Sc2RhIn (P4/mmm) / DFT-r2SCAN / B0: 94 GPa
Ta4C3S2 (P-3m1) / r2SCAN+D4 / B0: 108 GPa
γ-CuI (F-43m) / r2SCAN+rVV10 / B0: 47 GPa; vs lab value: bulk modulus = 36.6 GPa (powder, high-pressure neutron diffraction)
NiGe (P-62m) / DFT-r2SCAN / B0: 147 GPa
fcc Ir / DFT-r2SCAN / B0: 379 GPa; vs lab value: bulk modulus = 355 GPa (fcc, 300 K)
Sr4Ga7Al3Ge13 (P-43n) / DFT-r2SCAN / B0: 64 GPa
V2W (Fd-3m) / DFT-r2SCAN / B0: 249 GPa
CrTiO2N (Cc) / DFT-PBEsol / B0: 230 GPa
Tl2CdZrSe4 (I-42m) / r2SCAN+rVV10 / B0: 31 GPa
Mg4ScO5 (R-3m) / DFT-r2SCAN / B0: 169 GPa
GeAs (R3m) / DFT-r2SCAN / B0: 27 GPa
YScSi2O4N2 (P-1) / DFT-r2SCAN / B0: 134 GPa